Calculated properties

Sr2SnO4 (space group Cmce), (100) in-plane biaxial strain of -1%
functional: GGA-PBEsol
remark: without LO-TO splitting
maximum zone-center phonon frequency (no LO-TO splitting): 742 cm-1

Na3TeO3F3 (space group R3)
functional: MS0
E_f: -2.05 eV/atom

LuScSi (space group I4/mmm)
functional: GGA-PBEsol
theoretical band gap: 0.00 eV

zinc-blende GaSb (space group F-43m), (110) in-plane biaxial strain of +3%
functional: HSE
remark: doubtful: the result may have an error that comes from the set-up or the analysis
theoretical band gap: 0.26 eV
experimental value: unstrained GaSb (zinc blende, F-43m): band gap 0.81 eV (0 K, temperature-dependent photoluminescence)

LiAgSO4 (space group I-4)
functional: r²SCAN
volume per atom: 13.9 A^3/atom

AcGaF6 (space group R-3m)
functional: r²SCAN
remark: without LO-TO splitting
maximum zone-center phonon frequency (no LO-TO splitting): 585 cm-1

HfAu2 (space group I4/mmm)
functional: PET-OMat-S (machine-learned potential)
volume per atom: 18.7 A^3/atom

TiIr (space group Cmmm), (001) in-plane biaxial strain of +1.5%
functional: r²SCAN
remark: without LO-TO splitting
maximum zone-center phonon frequency (no LO-TO splitting): 290 cm-1

Fe2PbO4 spinel
functional: HSE
remark: not the ground state
E_f: -1.39 eV/atom

MnCoPtNi (space group Pmmm), (001) in-plane biaxial strain of -1.5%
functional: LDA
theoretical band gap: 0.00 eV

fluorite-type LuH2 (space group Fm-3m), strained +1.5% in shear between [001] and [110]
functional: r²SCAN
intrinsic resistivity at 300 K: 13.7 μΩ·cm
experimental value: unstrained LuH2 (cubic fluorite, Fm-3m): resistivity 9.3 μΩ cm (295 K, four-probe resistivity)

Zr2SnS2Se4 (space group P3m1)
functional: rVV10
volume per atom: 25.3 A^3/atom

CdIn4P4Se (space group R3m)
functional: vdW-DF
E_f: -0.32 eV/atom

ZrSnPt3Se10 (space group P3m1), at 1.5 GPa
functional: LDA
theoretical band gap: 0.00 eV

ordered Mg0.75Hg0.25Se0.5Te0.5 (space group P3m1), using the Cd3HgSe2Te2 cell parameters
functional: HSE12
theoretical smallest direct gap: 1.571 eV

HfSnS2Se2 (space group P-3m1), -1.5% biaxial strain in the (0001) plane
functional: rSCAN
theoretical smallest direct gap: 1.409 eV

AgZnVS3O (space group P1)
functional: BLYP
electron effective mass: 0.76 m0

LiCa4P3N6 (space group Im-3m), using the LiCa4B3N6 cell parameters
functional: r²SCAN
lowest zone-center optical phonon frequency (negative if imaginary): -680.4 cm-1

TaNbMoRh (space group F-43m)
functional: r²SCAN
theoretical band gap: 0.00 eV

ilmenite NiTiO3, [0001] axis strained uniaxially by -1%
functional: SevenNet-l3i5 (machine-learned potential)
remark: not the ground state; without LO-TO splitting
maximum zone-center phonon frequency (no LO-TO splitting): 661 cm-1
experimental value: unstrained NiTiO3 (R-3): highest zone-centre phonon 705 cm⁻¹ (powder, Raman spectroscopy)

KLiSO4 (space group F-43m)
functional: r²SCAN
volume per atom: 15.8 A^3/atom
experimental value: KLiSO4 (P63): volume 14.12 Å³/atom (diffraction)

Sc2GeSe (space group R-3m), using the Sc2GeS cell parameters
functional: r²SCAN
(ρλ)_ab: 35.29 10⁻¹⁶ Ω m²
ρλ product along [001]: 44.46 10⁻¹⁶ Ω m²

SrLiBi (space group P63/mmc)
functional: WC
electron effective mass: 0.06 m0

HgMoN2 (space group P63mc)
functional: AM05
near-Fermi-level density of states (DOS, window half-width ≈ 0.2 eV): 0.208 states/eV per atom

ordered Ba0.5Ca0.5HOAt (space group Cm)
functional: HSE
theoretical band gap: 3.59 eV

SnSi7 (space group Cm)
functional: r²SCAN0
theoretical smallest direct gap: 1.894 eV

ordered HfSi0.75Ge0.25 (space group Pm)
functional: LDA
remark: doubtful: it includes the strain energy of another functional's geometry
E_f: -0.85 eV/atom

W3Ru (space group Pm-3n), on the lattice of Ta3Ru
functional: LDA
near-Fermi-level density of states (DOS, window half-width ≈ 0.2 eV): 1.140 states/eV per atom

HfTa5Sn2 (space group P-4m2)
functional: GGA-PBEsol
near-Fermi-level density of states (DOS, window half-width ≈ 0.4 eV): 1.097 states/eV per atom
highest Gamma-point phonon wavenumber of the calculated cell: 210.2 cm-1
formation energy referenced to the Pm-3n phases of Hf3Sn and Ta3Sn: 31.08 meV/atom

BaMgPO4F (space group C2/c)
functional: LDA
remark: doubtful: it includes the strain energy of another functional's geometry
E_f: -3.29 eV/atom

In4GaN3As2 (space group R3m)
functional: N12
volume per atom: 18.9 A^3/atom

NaAlSeS (space group C2)
functional: GGA-PBEsol
remark: doubtful
harmonic mean of the directional hole effective masses: 0.626 m0